Calculated properties

At the r²SCAN+rVV10 level, mercuric cyanamide [P2<sub>1</sub>/c] (remark: without LO-TO splitting) shows a highest zone-center phonon frequency of 2102 cm⁻¹.

According to DFT-HSE06, γ-caesium lead iodide [Pnma] (uniaxial [100] strain of -2.4%) has a computed band gap of 3.20 eV.

According to DFT-PBEsol, the Ni-Pd-In compound NiPdIn<sub>4</sub> [P4/mmm] has a volume of 20.3 Å³ per atom.

At the HSE06+D3(BJ) level, 2H beta-gallium(II) selenide shows a computed band gap of 1.66 eV. Experiment gives GaSe (P63/mmc) a band gap of 2.0 eV.